Simulation summary

monoclinic ZrTi2SnS8 [No. 10]; LDA (remark: doubtful: it includes the strain energy of another functional's geometry); formation enthalpy: -1.3 eV/atom
monoclinic LaBiO4 [No. 15]; MACE-MPA-0+D3(BJ) (machine-learned potential) (remark: without LO-TO splitting); highest optical phonon frequency at Γ: 579 cm⁻¹
monoclinic ordered K1.5Rb0.5GeAs2 [No. 8]; AM05; calculated band-gap energy: 0.9 eV
rhombohedral MgAcGeBr [No. 166]; LDA (remark: doubtful: it includes the strain energy of another functional's geometry); formation enthalpy: -1.2 eV/atom
hexagonal LuCuGe [No. 186]; PBEsol; ρ(300 K): 22 μΩ-cm
defect chalcopyrite ZnGa2Te4 [No. 82]; PET-OMAD-S (machine-learned potential); incompressibility: 33 GPa; vs experimental value: ZnGa2Te4 (alloy, I-42m): bulk modulus = 39.8 GPa (295 K, diamond-anvil X-ray diffraction to 12.1 GPa)
1T-HfTe2, at 1 GPa; r²SCAN+D3(BJ); frequency of the lowest Γ-point optical mode (negative values denote imaginary frequencies): 99.43 cm⁻¹
Ca3La2 [R-3m], at 6 GPa; PET-OMat-S (machine-learned potential); frequency of the lowest Γ-point optical mode (negative values denote imaginary frequencies): 34.36 cm⁻¹
monoclinic Cd6SeSTe4 [No. 5]; rVV10; DOS within ~0.4 eV of E_F: 0.096 states/eV per atom
monoclinic Cs2Cd2SSe2 [No. 12], -1% biaxial strain in the (100) plane; rSCAN; calculated band-gap energy: 1.8 eV
rhombohedral CaLa2ZrO6 [No. 146]; HSE06; electron effective mass m*: 0.73 m_0
cubic ZrMoW4 [No. 216]; r2SCAN; theoretical density: 14.52 g/cm^3; ⟨d_NN⟩: 2.801 angstrom; lattice parameter a: 7.501 angstrom; average of the 16 shortest interatomic distances from the Mo site: 3.144 angstrom
tetragonal In3As2N [No. 119]; PBEsol0 (remark: doubtful: the run may have ended in a false, metastable or unconverged electronic or spin state); calculated E_g (direct): 0.498 eV
Si2CN4 [Aea2], +1% biaxial strain in the (001) plane, other dimensions held; PBEsol; total (electronic + ionic) dielectric constant: 7
rhombohedral ordered Mg0.4Cd0.4Hg0.2Te [No. 160], -3.6% biaxial strain in the (0001) plane; HSE06; calculated E_g (direct): 1.340 eV; energy difference ΔE with respect to the unstrained lattice: 21.02 meV atom⁻¹; average in-plane stress (tensile positive): -2.756 GPa
monoclinic KLi2SbSeS3 [No. 8]; r2SCAN; total (electronic + ionic) dielectric constant: 8
CsKC8N6 [Cm]; r2SCAN; highest Γ-point phonon frequency of the simulation cell: 2285 cm⁻¹
tetragonal Al2Se5 [No. 87], +0.5% biaxial strain in the (001) plane; r²SCAN+D3(BJ)-ATM (remark: without LO-TO splitting); highest optical phonon frequency at Γ: 419 cm⁻¹
hexagonal Be3N2 [No. 194]; LC-ωPBE; calculated band-gap energy: 9.8 eV; vs experimental value: Be3N2 (Ia-3): band gap = 3.8 eV (film, ellipsometry)
cubic ZrRuRhGa [No. 216]; HSE06; DOS within ~0.2 eV of E_F: 0.039 states/eV per atom
Rb2LaBiSe4 [P2/m]; vdW-DF3-opt1; harmonic average of the effective mass of holes over crystal directions: 0.616 m_0
tetragonal V3Mn2Fe [No. 123]; r2SCAN (remark: doubtful); net magnetization: 0.2 μ_B/atom
monoclinic ordered CdSiAs0.5P1.5 [No. 5]; r2SCAN; electron effective mass m*: 0.34 m_0
tetragonal Sc2HfIn [No. 123]; HSE12s; calculated band-gap energy: 0.0 eV